Computed values

At the LAK level, Si4C3Ge (P3m1) shows a D(E) averaged from about 0.2 eV below to about 0.2 eV above E_F of 0.186 states/eV per atom.
At the PBEsol level, HfNi2Si2 (I4/mmm) shows a D(E) averaged from about 0.2 eV below to about 0.2 eV above E_F of 0.531 states/eV per atom.
According to AM05, Ni2InSb (P21) has a D(E) averaged from about 0.2 eV below to about 0.2 eV above E_F of 0.464 states/eV per atom.
According to PBE, CdSnP2 (cadmium tin phosphide) (R3m) (ε_[0001] = -0.75%, uniaxial) has a D(E) averaged from about 0.2 eV below to about 0.2 eV above E_F of 0.146 states/eV per atom, a strain energy of 0.366 meV/atom and a uniaxial stress (+ tensile, − compressive) of -0.613 GPa.
At the PBE+D3(BJ) level, KI3 (I4/mmm) (remark: doubtful) shows a D(E) averaged from about 0.2 eV below to about 0.2 eV above E_F of 0.583 states/eV per atom.
According to PBEsol, WMnO4 (Cmmm) (keeping the CrMnO4 lattice) has a D(E) averaged from about 0.2 eV below to about 0.2 eV above E_F of 0.506 states/eV per atom, a spin polarisation of the electronic states near the Fermi level of -55.53 % and a largest local spin magnetic moment μ_spin of 2.086 Bohr magnetons. As measured, WMnO4 (P2/c) has an ordered moment of 4.6 μB (for Mn, at a low temperature, by neutron powder diffraction, on a polycrystal).
At the PBE+D3 level, KNa3In2Al2 (P-4m2) ([110] axis strained by +1%, remaining dimensions unchanged) shows a D(E) averaged from about 0.2 eV below to about 0.2 eV above E_F of 0.203 states/eV per atom.
According to PBEsol, Co3GeSi4 (R3) has a D(E) averaged from about 0.2 eV below to about 0.2 eV above E_F of 0.639 states/eV per atom.
According to PBEsol, Ta2Si3C5 (R3m) has a D(E) averaged from about 0.2 eV below to about 0.2 eV above E_F of 0.204 states/eV per atom.
At the PBEsol level, Ti6FeTeS (P-6) (keeping the Zr6FeTeS lattice) shows a D(E) averaged from about 0.2 eV below to about 0.2 eV above E_F of 1.302 states/eV per atom.
At the r2SCAN level, TiTaVSi6 (P2) (+3% uniaxial strain along [010], other dimensions held) shows a D(E) averaged from about 0.2 eV below to about 0.2 eV above E_F of 0.307 states/eV per atom, a strain energy of 16.16 meV/atom and a uniaxial stress (+ tensile, − compressive) of 12.40 GPa.
According to PBE, MnTe (manganese telluride) (P63/mmc) (biaxially strained by -1.5% in the (0001) plane) (remark: doubtful: the result may owe much to the strain of another method's geometry) has a D(E) averaged from about 0.2 eV below to about 0.2 eV above E_F of 0.370 states/eV per atom, an avg. Fermi velocity v_F of 3.083 10⁵ m/s and a largest local spin magnetic moment μ_spin of 3.676 Bohr magnetons. In the lab, MnTe (P63/mmc) shows an ordered moment of 4.62 μB (for Mn, at 2 K, by neutron diffraction, on a single crystal).
According to r2SCAN, KCu4As2 (R-3m) (biaxially strained by +3% in the (0001) plane) has a D(E) averaged from about 0.2 eV below to about 0.2 eV above E_F of 0.322 states/eV per atom.
According to LDA, Fe5Co3Pd2 (P4/mmm) has a D(E) averaged from about 0.2 eV below to about 0.2 eV above E_F of 0.942 states/eV per atom, a spin polarisation of the electronic states near the Fermi level of -62.48 % and a largest local spin magnetic moment μ_spin of 2.818 Bohr magnetons.
According to LDA, CaP6 (Pm-3m) has a D(E) averaged from about 0.2 eV below to about 0.2 eV above E_F of 0.418 states/eV per atom.
At the AM05 level, MoSiAs (P4/nmm) shows a D(E) averaged from about 0.2 eV below to about 0.2 eV above E_F of 0.571 states/eV per atom, an arithmetic mean of the Voigt and Reuss shear moduli of 91.12 GPa, a Young's modulus (Voigt–Reuss–Hill average) of 233.1 GPa, a single-crystal elastic constant C11 of 249.5 GPa, a single-crystal elastic constant C12 of 154.3 GPa and a single-crystal elastic constant C13 of 118.2 GPa.
According to PBEsol, PtNi3Ge2Si2 (P4mm) (biaxially strained by -2% in the (001) plane) has a D(E) averaged from about 0.2 eV below to about 0.2 eV above E_F of 0.324 states/eV per atom.
According to rSCAN, a sheet of Pt3Te2 (remark: doubtful) has a D(E) averaged from about 0.2 eV below to about 0.2 eV above E_F of 0.317 states/eV per atom.
At the GFN1-xTB (tight binding) level, GeSi3C3Sn (P3m1) (+1.2% biaxial strain in the (11-20) plane) shows a D(E) averaged from about 0.2 eV below to about 0.2 eV above E_F of 0.132 states/eV per atom, a strain energy of 3.730 meV/atom and an avg. in-plane stress (+ = tension) of 3.531 GPa.
According to PBEsol, FePtPdNi (P2/m) (ε_[100] = +3%, uniaxial) has a D(E) averaged from about 0.2 eV below to about 0.2 eV above E_F of 1.073 states/eV per atom, an avg. Fermi velocity v_F of 3.016 10⁵ m/s, a spin polarisation of the electronic states near the Fermi level of -62.27 %, a largest local spin magnetic moment μ_spin of 2.947 Bohr magnetons, a strain energy of 8.904 meV/atom and a uniaxial stress (+ tensile, − compressive) of 7.285 GPa.
According to PBEsol, PbSiGe2 (P3m1) (ε_[1-100] = -0.8%, uniaxial) (remark: doubtful: the k-mesh, or the interpolation on it, may be too coarse) has a D(E) averaged from about 0.2 eV below to about 0.2 eV above E_F of 0.143 states/eV per atom.
At the vdW-DF-cx level, MoVS4 (P-6m2) (1.5 GPa) shows a D(E) averaged from about 0.2 eV below to about 0.2 eV above E_F of 0.347 states/eV per atom, a spin polarisation of the electronic states near the Fermi level of -34.64 % and a largest local spin magnetic moment μ_spin of 0.714 Bohr magnetons.
At the PW91 level, Hf2Mo2C3 (R3m) shows a D(E) averaged from about 0.2 eV below to about 0.2 eV above E_F of 0.559 states/eV per atom.
According to LDA, MAX-phase Mo2GaC has a D(E) averaged from about 0.2 eV below to about 0.2 eV above E_F of 0.577 states/eV per atom.